Calculated properties

TaMo2B4 (Immm) by DFT-r2SCAN -> formation energy -0.6 eV/atom
CsCuBr2 (Cmcm) by HSE06, on r2SCAN+rVV10's cells -> slope of the HSE06 band gap with pressure 116 meV per GPa, HSE06 gap's slope with the logarithm of the volume -2.66 eV
Li2CdPb (R3m) by DFT-r2SCAN -> volume 20 Å³/atom; vs observed: Li2CdPb (F-43m): volume 19.97 Å³/atom (diffraction)
Ni8O9 (#139) by r2SCAN+U (remark: the magnetic order is undecided) -> net magnetic moment 0.1 μB/atom
Tl3Au4Te3 (#2) by r2SCAN+rVV10 -> computed band gap 0.0 eV
LiEuBeF5 (#143) by DFT-r2SCAN (remark: the magnetic order is undecided) -> largest atomic moment 6.83 μB, magnetisation 0.94 T, lead of parallel spins over the best other order 0.0 meV per magnetic atom
SnBr2 (#60) by r2SCAN+rVV10 -> volume 36 Å³/atom
Sr2CoO4 (C2/m), pH: 7 by a Pourbaix diagram (r2SCAN+U, with tabulated energies of ions and oxides) -> driving force to decompose in water at pH 7 and 1.23 V 0.52 eV per atom, share of its atoms other than O and H that dissolve or leave as gas at pH 7 and 1.23 V 67 %, volume of the solids with oxygen that it turns into at pH 7 and 1.23 V, over its own 0.3
Ta3Ni3B2P (#189) by DFT-r2SCAN -> formation energy -0.7 eV/atom
MgBeSiO4 (#82) by DFT-PBE -> formation energy -2.7 eV/atom
RbTl4F5 (#82) by PBE0 -> computed band gap 4.2 eV
RbGa3S5 (#24) by DFT-PBE -> computed band gap 1.8 eV
HfNCl (#156) by r2SCAN+rVV10 -> net magnetic moment 0.0 μB/atom
RuIrF6 (#148) by r2SCAN+rVV10 -> density 7.14 g/cm³, cohesive energy 4.16 eV/atom
Na2Tl10O5I2 (#12) by r2SCAN+rVV10 -> net magnetic moment 0.0 μB/atom
P2O2F4 (#1) by DFT-HSE06 -> computed least direct gap 7.18 eV
ordered In0.5Al0.5P (#31) by r2SCANh -> computed band gap 2.4 eV; vs observed: In0.5Al0.5P (alloy, F-43m): smallest direct gap 2.61 eV (film, 6e+17 carriers per cm³, p-type cladding layer in laser structure, photoreflectance)
Pb2CoTaO6 (Fm-3m) by DFT-r2SCAN -> net magnetic moment 0.0 μB/atom
AgF2 (#92) by DFT-r2SCAN -> density 5.76 g/cm³, cohesive energy 2.85 eV/atom; vs observed: AgF2 (orthorhombic, Pbca): density 5.942 g/cm³
Ca4Mn3SnO12 (#11) by r2SCAN+U (remark: the magnetic order is undecided) -> largest atomic moment 2.64 μB, magnetisation 0.32 T, lead of parallel spins over the best other order -4.2 meV per magnetic atom
CoFeCrO4 (#74) by r2SCAN+U -> volume 11 Å³/atom
GdMn4Al8 (I4/mmm) by DFT-r2SCAN -> computed band gap 0.0 eV
GaSeI (#156) by r2SCAN+rVV10 -> volume 30 Å³/atom
NaGeN (P63mc) by r2SCAN+rVV10 -> computed band gap 2.2 eV